Computed values

TiNbGeSi3 (C2, monoclinic), -0.5% uniaxial strain along [100] by SevenNet-0 (machine-learned potential) => average volume per atom 15 Å³ per atom
CoPd (P-6m2, hexagonal), +1.5% uniaxial strain along [0001] by EAM (force field) => average volume per atom 13 Å³ per atom
cubic double perovskite MgSr2TeO6 (Fm-3m, cubic) by PBEsol => average volume per atom 12 Å³ per atom
GaAl2As3 (P3m1, trigonal), +1% biaxial strain in the (11-20) plane by r2SCAN => average volume per atom 23 Å³ per atom
AgCu5Sn2 (Pm), -1% biaxial strain in the (010) plane by PBEsol => average volume per atom 15 Å³ per atom
MoVC2 (Pmma, orthorhombic) by PBE => average volume per atom 10 Å³ per atom
MnGa4 (Im-3m, cubic) by MACE-MPA-0 (machine-learned potential) => average volume per atom 18 Å³ per atom
ScAlN2 (P4/mmm) by rSCAN => average volume per atom 10 Å³ per atom
wurtzite ZnSe (P63mc) by revPBE+D3(BJ) => average volume per atom 22 Å³ per atom; vs experimental value: volume 22.39 Å³/atom (diffraction)
CoAl (R-3m, rhombohedral), no spin by BLYP => average volume per atom 13 Å³ per atom
scheelite-type YVO4 (I41/a) by PET-OMAD-S (machine-learned potential) => average volume per atom 12 Å³ per atom; vs experimental value: YVO4 (I41/amd): volume 13.28 Å³/atom (diffraction)
magnetite (Fe3O4), -0.8% biaxial strain in the (001) plane by PBEsol => average volume per atom 10 Å³ per atom; vs experimental value: unstrained Fe3O4 (Fd-3m): volume 10.53 Å³/atom (10 K, diffraction)